DFT results

1T-PtSe2 in P-3m1
functional: r2SCAN+D3(BJ)
average volume per atom: 21.0 Å^3/atom
experiment: volume 20.18 Å³/atom (diffraction)

AsCdPSn in R3m
functional: DFT-PBEsol
formation enthalpy: -0.05 eV/atom

ordered Al0.25Ga0.75S in C2
functional: DFT-r2SCAN
effective mass of electrons: 0.34 m_e

CdLa3 in Pm-3m
functional: PET-MAD-S 1.6 (machine-learned potential)
formation enthalpy: -0.19 eV/atom

AuPtSi4Sr2Zn2 in C222
functional: DFT (LDA)
density of states N(E) averaged over approximately E_F ± 0.4 eV: 0.285 states/eV per atom

IrRhRuW in F222
functional: DFT-HSE06
average volume per atom: 14.0 Å^3/atom

O12Sb3Sn2Ta in P1
functional: DFT-PBEsol
effective mass of electrons: 0.49 m_e

F6GaY in Fm-3m, -2% (001) biaxial strain
functional: PET-MAD-S 1.6+D3(BJ) (machine-learned potential)
average volume per atom: 16.1 Å^3/atom

Cl4S3Sc4Se in Fmm2
functional: r2SCAN+D3(BJ)
average volume per atom: 23.3 Å^3/atom

Ag3CaSi2 in P6/mmm, fixed CaAg3Ga2 cell
functional: DFT-HSE06
calculated band-gap energy: 0.00 eV

La4Ga2Si3Ge3 in C2
functional: DFT-HSE06
average volume per atom: 22.8 Å^3/atom

B2Se6SnTi in R-3
functional: SevenNet-l3i5 (machine-learned potential)
shear modulus (VRH average): 14.20 GPa
VRH-averaged elastic modulus E: 37.50 GPa
C11: 68.05 GPa
C12: 28.91 GPa
C13: 23.76 GPa
C33: 39.12 GPa

GaNiTa in F-43m
functional: PBEsol+DMFT
long-time d-shell moment in the paramagnet (maximum over sites): 0.025 Bohr magnetons
instantaneous d-shell moment (maximum over sites): 1.052 Bohr magnetons

Ni2RuW in I-4m2
functional: DFT-HSE06
C13: 247.7 GPa
C33: 437.4 GPa
C44: 153.4 GPa
ν_VRH: 0.321
speed of sound (longitudinal, polycrystalline): 5.835 km s⁻¹
transverse acoustic velocity v_T in polycrystalline form: 2.996 km s⁻¹

MnO6Pd2Pt in Cmmm
functional: DFT-r2SCAN
density of states N(E) averaged over approximately E_F ± 0.4 eV: 0.367 states/eV per atom
near-E_F spin polarization: 3.36 %
highest zone-center phonon frequency of the computed cell: 710.9 1/cm
maximum local spin moment: 4.144 Bohr magnetons

ordered Zn0.75Cd0.25S in P6_3mc
functional: DFT-r2SCAN
orientation-averaged phonon thermal conductivity at room temperature: 14.45 W/(m·K)
lattice thermal conductivity perpendicular to the c axis at room temperature: 13.99 W/(m·K)
c-axis lattice thermal conductivity at room temperature: 15.37 W/(m·K)
average κ_L at room temperature (isotopically pure): 15.18 W/(m·K)

NiIr7 in Fm-3m
functional: DFT-r2SCAN
remark: without LO-TO splitting
highest Γ-point phonon frequency: 214 1/cm

BiCsF6Zn in P312
functional: AM05
formation enthalpy: -2.41 eV/atom

CGaMg3 in Pm-3m
functional: SevenNet-l3i5 (machine-learned potential)
speed of sound (longitudinal, polycrystalline): 5.936 km s⁻¹
transverse acoustic velocity v_T in polycrystalline form: 3.190 km s⁻¹
θ_D from elastic constants: 411.1 K

ordered Hg0.5Zn0.5S in I-42d, at p = 4.5 GPa
functional: DFT-r2SCAN
remark: without LO-TO splitting
highest Γ-point phonon frequency: 349 1/cm

Nb2Ta3 in C2/m
functional: DFT-PBEsol
lowest zone-centre optic mode frequency (negative when imaginary): 75.64 1/cm

CuIn3Y in I4mm
functional: DFT-r2SCAN
bulk resistivity × MFP, c direction: 56.36 10⁻¹⁶ Ω m²

CaNiSi3 in I4mm
functional: r2SCAN+SOC
density of states N(E) averaged over approximately E_F ± 0.2 eV: 0.274 states/eV per atom

spinel cadmium indate, -2.4% (111) biaxial strain
functional: DFT-r2SCAN
average volume per atom: 13.5 Å^3/atom
experiment: unstrained CdIn2O4 (Fd-3m): volume 13.75 Å³/atom (diffraction)

Ag3CoZn4 in P4/mmm
functional: DFT-PBEsol
C33: 140.1 GPa
C44: 69.05 GPa
ν_VRH: 0.341
speed of sound (longitudinal, polycrystalline): 4.435 km s⁻¹
transverse acoustic velocity v_T in polycrystalline form: 2.177 km s⁻¹
θ_D from elastic constants: 300.7 K

Ag4Ga2ScZr in P-6m2
functional: DFT-PBEsol
compression modulus: 105 GPa

YFe2GeSi in I4mm, -0.75% biaxial strain in the (001) plane
functional: r2SCAN+SOC
remark: doubtful: the cells may be in different spin or electronic states, so their differences needn't come from the stated change
maximum local spin moment: 1.961 Bohr magnetons
max. abs. orbital moment on a single atom: 0.048 Bohr magnetons

Mg2STe3Zn2 in Pm
functional: DFT-r2SCAN
mass density: 4.334 g/cm³
mean nearest-neighbour distance: 2.566 Å
cell length a: 7.422 Å
b-axis lattice constant: 4.307 Å
c: 7.530 Å
conventional unit cell angle β: 109.0 °

orthorhombic zirconium molybdate, -1% [010] uniaxial strain
functional: DFT-r2SCAN
strain energy E_s: 0.250 meV atom⁻¹
uniaxial stress (+ tensile, − compressive): -0.436 GPa

BiCuO4 in Cmmm, +1% biaxial (001) strain at constant perpendicular cell length
functional: DFT-PBEsol
density of states N(E) averaged over approximately E_F ± 0.2 eV: 0.398 states/eV per atom
strain energy E_s: 2.396 meV atom⁻¹
average of the two in-plane principal stresses (tension taken as positive): 3.160 GPa

AgKO2 in C2/m
functional: DFT-HSE06
mass density: 4.448 g/cm³
mean nearest-neighbour distance: 2.180 Å
cell length a: 7.512 Å
b-axis lattice constant: 3.016 Å
c: 6.886 Å
conventional unit cell angle β: 121.1 °

TiPtAu in P4/nmm
functional: DFT-HSE06
average volume per atom: 16.1 Å^3/atom